Computed values

Within r2SCAN+D3, perovskite NdScO3 is found to have an elastic constant C33 of 297 GPa, an elastic constant C44 of 91.4 GPa and an elastic constant C66 of 108 GPa.
Measurements on Cd3P2 (P42/nmc) find a formation enthalpy of -27.4 kcal/mol (298 K). α-Cd3P2 was studied in revPBE+D3, where its energy of formation equals 0.03 eV/atom.
BiCuOSe [P4/nmm] was studied in rVV10, where its energy of formation equals -0.70 eV/atom.
Experimentally, AgIO3 (Pca21) has a volume of 15.94 Å³/atom (diffraction). AgIO3 [Pca2_1] was studied in revPBE, where its volume equals 19.3 Å³/atom.
In experiments on LiTaO3 (R3c), a = 5.152, c = 13.777 Å (ferroelectric R3c, 300 K, hexagonal setting, powder XRD). Within HSE06+D3, ferroelectric LiTaO3 [R3c] is found to have a lattice constant a of 5.077 Å and a lattice constant c of 13.685 Å.
Within r2SCANh, PbVO2(SeO3)F [Pbca] (on the r2SCAN structure) is found to have a computed least direct gap of 3.78 eV.
As measured, BeSO4 (I-4) has a formation enthalpy of -288.05 kcal/mol (α, 298 K). Within r2SCAN0, BeSO4 [I-4] is found to have an energy of formation of -2.03 eV/atom.
Measurements on CsSnCl3 (Pm-3m) find a = 5.589 Å (powder XRD). Within vdW-DF-cx, cubic CsSnCl3 is found to have a lattice constant a of 5.534 Å.